DFT results

Co1 K2 Te2 in Ibam, No. 72 by r2SCAN+rVV10 -> net magnetic moment μ 0.00 μB per atom
K2Cr5O10 in C2/m by r2SCAN+U -> mean atomic volume 11.3 A^3/atom
Na1 Ni1 O3 in P2/m, No. 10 by r2SCAN+U -> ΔH$_{f}$ -1.04 eV/atom
CaMn2Ge2 in I4/mmm by DFT-r2SCAN -> mean atomic volume 18.9 A^3/atom; vs expt.: volume 18.92 Å³/atom (diffraction)
Br6 Mn2 Na1 in C2/m, No. 12 by DFT-PBE -> net magnetic moment μ 0.00 μB per atom
Be1 K1 P1 in C2/m, No. 12 by r2SCAN+rVV10 -> shear elastic modulus 17 GPa, tensile modulus 43 GPa
Eu2 Nb5 O9 in P4/mmm, No. 123 by DFT-PBE -> shear elastic modulus 84.1 GPa, tensile modulus 218 GPa
Cd1 Mn1 Ni2 in Fm-3m, No. 225 by DFT-r2SCAN -> ΔH$_{f}$ -0.07 eV/atom
Cd1 Mg2 P2 in P-3m1, No. 164 by DFT-HSE06 -> calculated E$_{g}$ 1.26 eV
Au4In7 in P-43m by DFT-r2SCAN -> net magnetic moment μ 0.00 μB per atom
F12 Li4 Ni3 in P-1, No. 2 by r2SCAN+U -> net magnetic moment μ 0.00 μB per atom
C1 Ca8 Ni1 in P-3m1, No. 164 by DFT-r2SCAN -> volumetric mass density 1.89 g cm⁻³, energy above the convex hull of competing phases 138 meV/atom, E$_{coh}$ 2.83 eV/atom, DOS(E$_{F}$) 0.64 per eV per atom